First-principles data

According to HSE12, tetragonal TiW2Al2 [P4/mbm] has a calculated VBM–CBM gap of 0.00 eV. At the SCAN level, monoclinic K3AlP2 [C2/c] shows a calculated VBM–CBM gap of 1.40 eV. According to r²SCAN, FeCSi [C2/m] (no spin) has a calculated VBM–CBM gap of 0.00 eV. According to HSE12s, tetragonal YNi4Si6 [I-42m] (lattice fixed to that of YRu4Si6) has a calculated VBM–CBM gap of 0.00 eV. At the r²SCAN level, tetragonal YZr2N3 [I4/mmm] shows a calculated VBM–CBM gap of 0.00 eV. According to DSH, orthorhombic LaInOSe2 [Aem2] has a calculated VBM–CBM gap of 1.86 eV. At the MN15-L level, tetragonal MgSnBi2 [P4/mmm] (lattice fixed to that of CdSnBi2) shows a calculated VBM–CBM gap of 0.00 eV. At the SOGGA level, HfNi4Zn [F-43m] shows a calculated VBM–CBM gap of 0.00 eV. At the LDA level, rhombohedral potassium niobium oxide ((10-10) plane strained biaxially by -1%) shows a calculated VBM–CBM gap of 1.85 eV. According to PBEsol+DMFT, monoclinic Zr4Fe2Pt2SbAs3 [C2] ((100) plane strained biaxially by -1.5%) has a calculated VBM–CBM gap of 0.83 eV. At the LDA level, orthorhombic Sn3Mg2Se2Te3 [Immm] ((001) plane strained biaxially by -1.5%) shows a calculated VBM–CBM gap of 0.19 eV. According to HSE06, tetragonal CoPtNi2Si4 [I4mm] (+2.4% (001) biaxial strain, out-of-plane dimension fixed) has a calculated VBM–CBM gap of 0.00 eV. According to HSE06, Ta3NbRu2 [Pm] has a calculated VBM–CBM gap of 0.00 eV. At the M06-SX level, tetragonal AuHg2AlS4 [I-42m] shows a calculated VBM–CBM gap of 1.18 eV. According to HSE06, SrTaBiO6 [P312] has a calculated VBM–CBM gap of 3.10 eV. At the GW (G₀W₀@HSE06) level, tetragonal digallium pentatelluride [I4/m] (+3% [100] uniaxial strain, lateral dimensions fixed) shows a calculated VBM–CBM gap of 1.90 eV. In experiments on Ga2Te5 (I4/m), the smallest direct gap is 1.36 eV (film, optical absorption corrected for scattering).